Computed values

compound & space group & system & method & remark & volume [Å³ per atom] & observed \\
\hline
L10 PdCd & - & - & CHGNet 0.3.0 (machine-learned potential) & doubtful: it relaxed to a cell whose proportions differ from the given one's by over 8% & 17.7 & volume = 16.64 Å³/atom (diffraction) \\
Na$_2$SrO$_2$ & P$\bar{3}$m1, No. 164 & - & DFT-r2SCAN & - & 15.0 & - \\
NbSnO$_4$ & P2$_1$3, No. 198 & - & DFT-PBEsol & - & 14.4 & - \\
CsKIn$_2$O$_2$ & Cm, No. 8 & - & DFT-PBEsol & - & 24.9 & - \\
AgTe2S & Cm & - & HISS & - & 27.0 & - \\
TiNiPd$_2$ & P4/mmm, No. 123 & - & r2SCAN+rVV10 & - & 13.5 & - \\
2H-copper aluminum oxide & - & -4.5% uniaxial strain along [1-100] & DFT (LDA) & - & 9.4 & unstrained CuAlO2 (P63/mmc): volume = 9.99 Å³/atom (diffraction) \\
YTi2Rh3 & P4/mmm & - & PET-OMat-S (machine-learned potential) & - & 16.7 & - \\
Li$_{12}$SbAs$_3$ & Pm$\bar{3}$m, No. 221 & - & PET-OMat-S+D3(BJ) (machine-learned potential) & - & 13.8 & - \\
lead dioxide & C2/m, No. 12 & at 3 GPa & SevenNet-0 (machine-learned potential) & - & 14.5 & PbO2 (P42/mnm) at ambient pressure: volume = 13.88 Å³/atom (diffraction) \\
Au$_2$CdI$_4$ & P$\bar{4}$2m, No. 111 & - & DFT (LDA) & - & 33.7 & - \\
Bi3SbS3Te3 & Pm & - & PET-OMat-S+D3(BJ) (machine-learned potential) & - & 29.0 & - \\